According to revPBE, tetragonal SrCaVO$_4$ (I4mm, no. 107) (remark: doubtful: it includes the strain energy of another functional's geometry) has an enthalpy of formation of -2.7 eV per atom. According to DFT (LDA), tetragonal ordered GaP$_{0.5}$Sb$_{0.5}$ (P4/mmm, no. 123) has an enthalpy of formation of 0.1 eV per atom. According to DFT (PBE), orthorhombic CsNa$_5$S$_6$ (Amm2, no. 38) (remark: doubtful: it includes the strain energy of another functional's geometry) has an enthalpy of formation of -0.8 eV per atom. According to PET-OMat-S (machine-learned potential), Sn2GeSi5 (Cmm2) has an enthalpy of formation of 0.1 eV per atom. According to DFT (PBEsol), PbSnPF (Amm2) has an enthalpy of formation of -0.6 eV per atom. At the PBE+U level, rhombohedral GdRu$_{12}$C$_6$ (R-3m, no. 166) shows an enthalpy of formation of 0.3 eV per atom. At the DFT (PBE) level, SrSnO3 (P63mc) shows an enthalpy of formation of -2.0 eV per atom. At the MACE-MPA-0 (machine-learned potential) level, cubic FeTe (Fm-3m, no. 225) (remark: not the ground state; doubtful: it includes the strain energy of another functional's geometry) shows an enthalpy of formation of 0.3 eV per atom. According to DFT (LDA), PtNiSi (Amm2) (remark: doubtful: it includes the strain energy of another functional's geometry) has an enthalpy of formation of -0.6 eV per atom. According to MACE-MPA-0 (machine-learned potential), trigonal ScAl$_2$BN$_4$ (P3m1, no. 156) has an enthalpy of formation of -1.1 eV per atom. According to MACE-MPA-0 (machine-learned potential), trigonal Fe$_3$Pd$_4$Ni$_2$Si$_3$ (P-3m1, no. 164) has an enthalpy of formation of -0.2 eV per atom. At the WC level, Sn2ZrTiO6 (P4/mmm) shows an enthalpy of formation of -2.4 eV per atom. At the DFT (LDA) level, orthorhombic Sb$_3$AlAs$_4$ (Pmm2, no. 25) shows an enthalpy of formation of 0.0 eV per atom. At the DFT (PBEsol) level, cubic ZnCo$_2$Te$_4$ (Fd-3m, no. 227) (remark: doubtful: it includes the strain energy of another functional's geometry) shows an enthalpy of formation of -0.2 eV per atom. According to DFT (PBEsol), orthorhombic MgCo$_3$O$_4$ (Amm2, no. 38) (remark: not the ground state) has an enthalpy of formation of -1.1 eV per atom. According to DFT (LDA), rhombohedral Bi$_2$MnFeO$_6$ (R3, no. 146) (remark: doubtful: it includes the strain energy of another functional's geometry) has an enthalpy of formation of -1.6 eV per atom. At the DFT (r2SCAN) level, orthorhombic TiWO$_5$ (Amm2, no. 38) (remark: doubtful: it includes the strain energy of another functional's geometry) shows an enthalpy of formation of -2.6 eV per atom. According to MS2, orthorhombic Ti$_2$TaVSi$_4$ (Pmm2, no. 25) (remark: doubtful: it includes the strain energy of another functional's geometry) has an enthalpy of formation of -0.3 eV per atom. At the PBE+U level, monoclinic CsKVF$_5$ (C2/m, no. 12) shows an enthalpy of formation of -3.2 eV per atom. In the lab, ZnTe (F-43m) shows a formation enthalpy of -119.2 kJ/mol (experimental value from handbooks). At the DFT (r2SCAN) level, hexagonal ZnTe (P6$_3$mc, no. 186) shows an enthalpy of formation of -0.6 eV per atom. According to rVV10, tetragonal GeSn$_2$ZnO$_4$ (P4/nmm, no. 129) has an enthalpy of formation of -1.3 eV per atom. According to SevenNet-0+D3(BJ) (machine-learned potential), tetragonal MgMnSe$_2$ (P-4m2, no. 115) has an enthalpy of formation of -0.8 eV per atom. According to DFT (PBEsol), orthorhombic SnHgSeTe (Pmm2, no. 25) has an enthalpy of formation of -0.2 eV per atom. According to MACE-MPA-0+D3(BJ) (machine-learned potential), monoclinic TiSnSi$_2$O$_8$ (C2, no. 5) has an enthalpy of formation of -2.6 eV per atom. According to DFT (PBEsol), Hf2NbN3 (Cmmm) has an enthalpy of formation of -1.7 eV per atom. According to MACE-MPA-0 (machine-learned potential), orthorhombic Tl$_2$Cu$_2$SnS$_4$ (Ibam, no. 72) has an enthalpy of formation of -0.3 eV per atom. According to PET-OMat-S (machine-learned potential), hexagonal TiNiSi (P-62m, no. 189) has an enthalpy of formation of -0.8 eV per atom. According to DFT (PBE), ScAlBi2 (R-3m) has an enthalpy of formation of -0.1 eV per atom. At the r2SCAN+D3(BJ) level, rhombohedral LiGaSe$_2$ (R3m, no. 160) (remark: doubtful: it includes the strain energy of another functional's geometry) shows an enthalpy of formation of -0.9 eV per atom. At the PET-OMat-S (machine-learned potential) level, rhombohedral MgCd$_4$Se$_3$Te$_2$ (R3m, no. 160) shows an enthalpy of formation of -0.7 eV per atom. At the LAK level, HgCd4Te5 (I-4) (remark: doubtful: it includes the strain energy of another functional's geometry) shows an enthalpy of formation of -0.5 eV per atom. According to DFT (PBE), rhombohedral Nb$_2$CAl (R-3m, no. 166) has an enthalpy of formation of -0.5 eV per atom.